crystal; space group; system; measured; functional; remark; result
iron diantimonide; No. 140; Zn on the Fe site, 1 of 8 replaced; -; PBEsol; -; "electronic density of states near the Fermi level (within about 0.4 eV) 0.810 states/eV per atom; spin polarization near the Fermi level -3.30 %; total spin magnetic moment of the cell 3.758 Bohr magnetons; maximum local spin moment 1.749 Bohr magnetons"
Be3 Mg1 O4; No. 8; (010) facet, slab thickness = 7.1 Å; -; PBE; -; ionization potential (IP) 5.79 eV
Cs1 Cu1 O1; No. 63; -; volume = 25.60 Å³/atom (diffraction); PBEsol; -; average volume per atom 25.4 Å3/atom
Al2Cu; P-3m1; Pd substituting for Cu, 1 in 9; -; TPSS; doubtful: it includes the strain energy of another functional's geometry; substitution energy -1.40 eV
Hf2 N8 Si3 Zr1; No. 1; -; -; PBEsol; -; bulk modulus 159 GPa
zinc metastannate; No. 12; -; -; PBE; -; effective mass of electrons 0.16 mₑ
C3 Hf3 Mo2 N3 W1; No. 157; -; -; r2SCAN; -; electronic density of states near the Fermi level (within about 0.4 eV) 0.357 states/eV per atom
SiO2; Pna21; (010) surface, 14.3 Å film; SiO2 (phase not stated): mean surface energy = 0.3 J/m²; PET-OMAD-S (machine-learned potential); -; surface energy σ 1.98 J/m^2
C1 N1 Ti4; No. 65; (100) facet, slab thickness = 14.1 Å; -; PBE; -; electronic density of states near the Fermi level (within about 0.2 eV) 0.802 states/eV per atom
MgCdAl2In2S8; Imm2; -; -; PET-OMAD-S (machine-learned potential); -; "polycrystalline transverse sound velocity 2.623 km/s; Debye temperature Θ_D from the average sound velocity 319.3 K"
Al2 Ga2 In1 P5; No. 160; (11-20) facet, slab thickness = 7.8 Å; -; PBEsol; -; ionization potential (IP) 5.52 eV
H4 Hf1 Zr1; No. 74; Ta on the Zr site (site 2 of 2), 1 of 4 replaced; -; r2SCAN; -; electronic density of states near the Fermi level (within about 0.4 eV) 0.248 states/eV per atom